| Formula | Space group | System | Functional | Remark | Result | experimental value |
|---|---|---|---|---|---|---|
| CN2Nb2Ta | P3m1 | - | DFT (PBEsol) | - | stiffness matrix element C33 825.8 GPa; stiffness matrix element C44 183.5 GPa; Drude ħω_p (rms average over x, y and z) 3.853 eV; in-plane Drude plasma frequency 4.473 eV; bare c-axis plasma frequency ωp,c 2.127 eV; orientationally averaged ρλ figure of merit 14.19 10⁻¹⁶ Ω m² | - |
| AlB2P3 | I-4m2 | - | PET-MAD-S 1.6 (machine-learned potential) | - | K0 127 GPa | - |
| Al3Ru2 | I4/mmm | - | DFT (PBEsol) | - | average volume per atom 13.5 Å^3/atom | - |
| barium fluorotitanate | R-3m | - | DFT (PBEsol) | - | calculated E_gap 4.46 eV | - |
| cubic rhenium(VI) oxide | - | at 10 gigapascals | DFT (PBEsol) | without LO-TO splitting | highest phonon wavenumber at q = 0 (without LO–TO splitting) 787 1/cm | - |
| AlB2-type yttrium diboride | P6/mmm | - | WC | - | average volume per atom 11.9 Å^3/atom | volume = 11.98 Å³/atom (diffraction) |
| sphalerite-type cadmium(II) telluride | - | (001) plane strained biaxially by +1% | WC | - | electron effective mass m* 0.05 m_0 | unstrained CdTe (F-43m): electron mass = 0.096 m_e (298 K, density-of-states) |
| rorisite (CaClF) | - | (001) plane strained biaxially by +1.5% | DFT (r2SCAN) | - | electron effective mass m* 0.65 m_0 | - |
| ZnCu | P63/mmc | - | rev-vdW-DF2 | - | N(E) within ~0.2 eV of EF 0.315 states/eV per atom | - |
| Nb2TaW | F-43m | - | PW91 | - | N(E) within ~0.2 eV of EF 1.049 states/eV per atom; average electron speed at the Fermi level 6.107 10⁵ m/s | - |
| A-type yttrium(III) oxide | - | - | DFT (PBEsol) | - | crystal density 5.660 g/cm^3; mean distance to the closest neighbouring atom 2.257 Å; lattice constant a 3.637 Å; cell parameter along the c axis 5.783 Å; average distance from the Y site to its 7 nearest neighbors 2.356 Å | Y2O3 (bixbyite, Ia-3): density = 5.04 g/cm³ |
| ordered Ba0.5Sr0.5Cd2As2 | C2/m | - | DFT (PBEsol) | - | heat of formation -0.62 eV per atom | - |
| SrAlSiH | P3m1 | -2.25% biaxial strain in the (0001) plane | DFT (PBEsol) | - | S-wave velocity of the polycrystalline material 3.682 km s⁻¹; Debye temperature derived from elastic moduli 463.8 K | - |
| C3HfZr2 | I4/mmm | - | DFT (PBEsol) | - | ρλ along the c-axis 33.38 10⁻¹⁶ Ω m² | - |
| β-caesium chloride | - | - | PET-OMAD-S (machine-learned potential) | without LO-TO splitting | highest phonon wavenumber at q = 0 (without LO–TO splitting) 96 1/cm | CsCl (Pm-3m): highest zone-centre phonon = 101 cm⁻¹ (film, far-infrared transmission) |
| yttrium hexaboride | Pm-3m | at 5 gigapascals | DFT (r2SCAN) | - | N(E) within ~0.2 eV of EF 0.115 states/eV per atom | - |